Calculated properties

Task: estimate the hybrid DFT (HSE06) result for GdCu2ScO4 (P-3m1).
Answer: computed least direct gap 3.78 eV

Task: estimate the hybrid DFT (HSE06) result for La₂ZnSnSe₅ (#36).
Answer: computed least direct gap 1.30 eV, computed band gap with spin-orbit coupling 0.92 eV and computed least direct gap with spin-orbit coupling 1.29 eV

Task: estimate the hybrid DFT (HSE06) result for Ba₂NpVS₆ (#12).
Answer: computed least direct gap 1.09 eV

Task: estimate the hybrid DFT (HSE06) result for Cs₅SiP₃ (#62).
Answer: computed least direct gap 1.76 eV and computed band gap with spin-orbit coupling 1.51 eV

Q: What does hybrid DFT (HSE06) give for AgCo2F12 (P-1)?
A: The computed least direct gap is 1.95 eV.

Q: What does hybrid DFT (HSE06) give for HgMnBr₃ (#12)?
A: The computed least direct gap is 3.24 eV and the computed band gap with spin-orbit coupling is 3.20 eV.

Task: estimate the hybrid DFT (HSE06) result for CsV₂AsO₈ (#147).
Answer: computed least direct gap 4.31 eV and computed band gap with spin-orbit coupling 4.22 eV

Task: estimate the hybrid DFT (HSE06) result for Cs₄IrO₆ (#167).
Answer: computed least direct gap 1.23 eV

Q: What does r2SCAN+rVV10 give for KMnSbSe3 (P21/m)?
A: The computed least direct gap is 1.54 eV and the computed band gap with spin-orbit coupling is 1.42 eV.

When Tb2O3 (Ia-3) is measured, the band gap is 3.8 eV.
Task: estimate the hybrid DFT (HSE06) result for A-type Tb₂O₃ (remark: 4f levels left out).
Answer: computed least direct gap 5.96 eV

Task: estimate the hybrid DFT (HSE06) result for Ti(IO₃)₄ (#2).
Answer: computed least direct gap 3.86 eV, computed band gap with spin-orbit coupling 3.75 eV and computed least direct gap with spin-orbit coupling 3.83 eV

Task: estimate the DFT (r2SCAN) result for CaCu₄Ge (#216).
Answer: computed least direct gap 0.66 eV

Task: estimate the hybrid DFT (HSE06) result for PuHIBr (#160).
Answer: computed least direct gap 3.07 eV

Q: What does r2SCAN+rVV10 give for BaGeS₃ (#12)?
A: The computed least direct gap is 2.52 eV.

Experimentally, Al2S3 (P61) has a band gap of 4.1 eV. Experimentally, Al2S3 (α, P61) has a band gap of 4.1 eV (300 K).
Q: What does hybrid DFT (HSE06) give for Al₂S₃ (#12)?
A: The computed least direct gap is 2.81 eV and the computed band gap with spin-orbit coupling is 2.49 eV.

Task: estimate the hybrid DFT (HSE06) result for Eu₈(CN)(CN₂)₃I₉ (#156).
Answer: computed least direct gap 2.60 eV and computed band gap with spin-orbit coupling 2.31 eV

Task: estimate the GW (G0W0@r2SCAN) result for HgGa₄As₄Se (#160).
Answer: computed least direct gap 0.99 eV, quasiparticle weight at valence top 0.75, quasiparticle weight at conduction bottom 0.77, computed band gap with spin-orbit coupling 0.88 eV and computed least direct gap with spin-orbit coupling 0.88 eV

In the lab, BaZnOS (Cmcm) shows a band gap of 3.9 eV (powder, diffuse reflectance).
Task: estimate the hybrid DFT (HSE06) result for BaZnOS (#63).
Answer: computed least direct gap 3.69 eV and computed band gap with spin-orbit coupling 3.40 eV

Task: estimate the hybrid DFT (HSE06) result for KBaAu₃H₆ (#146).
Answer: computed least direct gap 3.19 eV, computed band gap with spin-orbit coupling 2.96 eV and computed least direct gap with spin-orbit coupling 2.96 eV

Q: What does hybrid DFT (HSE06) give for Rb₂GeCl₆ (#225)?
A: The computed least direct gap is 3.26 eV and the computed band gap with spin-orbit coupling is 3.23 eV.

Task: estimate the r2SCAN+rVV10 result for CsNa2VSe4 (I-42m).
Answer: computed least direct gap 1.26 eV

Q: What does hybrid DFT (HSE06) give for AgHg₂GaSe₄ (#121)?
A: The computed least direct gap is 0.60 eV, the computed band gap with spin-orbit coupling is 0.51 eV and the computed least direct gap with spin-orbit coupling is 0.51 eV.

Task: estimate the GW (G0W0@r2SCAN) result for RbLiO (#62).
Answer: computed least direct gap 4.87 eV, quasiparticle weight at valence top 0.75, quasiparticle weight at conduction bottom 0.85, computed band gap with spin-orbit coupling 4.83 eV and computed least direct gap with spin-orbit coupling 4.86 eV

Q: What does hybrid DFT (HSE06) give for Th₂(CN₂)N₂ (#139)?
A: The computed least direct gap is 2.35 eV, the computed band gap with spin-orbit coupling is 2.13 eV and the computed least direct gap with spin-orbit coupling is 2.23 eV.